First-principles data

Crystal  Space group  Case  Method  Remark  Result  expt.
Co2 Ga3 In1 Y4  Cm  -  DFT (r2SCAN)  -  electronic density of states near the Fermi level (within about 0.2 eV) 0.780 states/eV per atom  -
CaAg2Se2  P-3m1  -  vdW-DF3-opt1  -  calculated band gap Eg 0.44 eV  -
As3 N5  C2/c  under 5 GPa  hybrid DFT (HSE06)  -  volume 14.4 Å^3/atom  -
Ba2 Ge1 O6 Zr1  P4/mmm  -  revTPSS  -  median optical transition energy 8.737 eV  -
B2 Cr1  R-3m  -  OFR2  -  volume 7.8 Å^3/atom  B2 Cr1 (P6/mmm): volume 7.82 Å³/atom (diffraction)
rhombohedral P  -  (0001) in-plane biaxial strain of -2%  DFT (LDA)  -  electronic density of states near the Fermi level (within about 0.2 eV) 0.205 states/eV per atom; mean magnitude of the group velocity on the Fermi surface 6.953 10⁵ m/s  -
Mg1 Mn1 S1 Te1  P4/mmm  -  DFT (r2SCAN)  not the ground state  electronic density of states near the Fermi level (within about 0.2 eV) 0.078 states/eV per atom; spin polarisation near the Fermi level 20.89 %; largest on-site spin moment 4.336 μB  -
Ga5 Mn3  Pmmm  -  SevenNet-l3i5 (machine-learned potential)  -  wavenumber of the lowest-lying optical phonon at the Brillouin zone centre (negative if imaginary) 75.55 1/cm  -
Sc2 Se2 Sn1 Te2  P1  -  hybrid DFT (HSE06)  -  volume 28.3 Å^3/atom  -
hexagonal PtSn  -  -  LAK  -  electronic density of states near the Fermi level (within about 0.2 eV) 0.356 states/eV per atom; mean magnitude of the group velocity on the Fermi surface 10.18 10⁵ m/s  -
antifluorite Rb2O  -  -  DFT (r2SCAN)  -  ν (Hill average) 0.333; longitudinal wave speed cL in a polycrystal 3.225 km/s; transverse wave speed cT in a polycrystalline solid 1.613 km/s; Debye temperature from elastic constants 182.7 K  -
Ag8Ni  I4/mmm  -  DFT (r2SCAN)  doubtful: it includes the strain energy of another functional's geometry  E_form 0.10 eV atom⁻¹  -
Al7 Co3 Ni2 Pt2  P2/m  +1.5% [010]/[100] shear strain  DFT-PBEsol  -  electronic density of states near the Fermi level (within about 0.4 eV) 0.514 states/eV per atom; spin polarisation near the Fermi level -5.87 %; largest on-site spin moment 0.537 μB; E_strain 1.067 meV per atom; shearing stress 1.859 GPa  -
TaMoN2  P-3m1  -  DFT (LDA)  -  electronic density of states near the Fermi level (within about 0.4 eV) 0.377 states/eV per atom  -
Ge4 Mn1 S5  I4  lattice parameters set to MnGe4Se5 values  DFT-PBEsol  -  conduction-band effective mass 0.51 m_0  -
H1 La1 S1  P-6m2  under 9 GPa  DFT (r2SCAN)  -  volume 16.8 Å^3/atom  -
C1 Ge6 Si3  R3m  -  PET-OMAD-S (machine-learned potential)  without LO-TO splitting  highest Γ-point phonon frequency 717 1/cm  -
CsNa2Bi  R3m  -  DFT-PBEsol  -  electronic density of states near the Fermi level (within about 0.2 eV) 0.202 states/eV per atom; mean magnitude of the group velocity on the Fermi surface 1.583 10⁵ m/s  -
CoPdPt6Ni6  Cm  -  EAM (force field)  -  wavenumber of the lowest-lying optical phonon at the Brillouin zone centre (negative if imaginary) 35.17 1/cm  -
Ti2MnRh2AuGa2  P-4m2  on the lattice of Ti2MnRh2CuGa2  DFT (r2SCAN)  -  elastic stiffness constant C33 322.5 GPa; elastic stiffness constant C44 123.5 GPa; ν (Hill average) 0.346; longitudinal wave speed cL in a polycrystal 5.845 km/s; transverse wave speed cT in a polycrystalline solid 2.839 km/s; Debye temperature from elastic constants 399.3 K  -
Cd1 Co1 Cs1 H6  P312  under 6 GPa  DFT (r2SCAN)  -  volume 12.0 Å^3/atom  -
perovskite LaLuO3  -  (100) in-plane biaxial strain of -3.6%  SevenNet-0 (machine-learned potential)  -  volume 14.1 Å^3/atom  -
Br3 H1 Si1  P63  under 2 GPa  vdW-DF2  -  calculated band gap Eg 3.86 eV  -
Cd1 Hg1 S1 Te1  R3m  (0001) in-plane biaxial strain of +2%  SG4  without LO-TO splitting  highest Γ-point phonon frequency 255 1/cm  -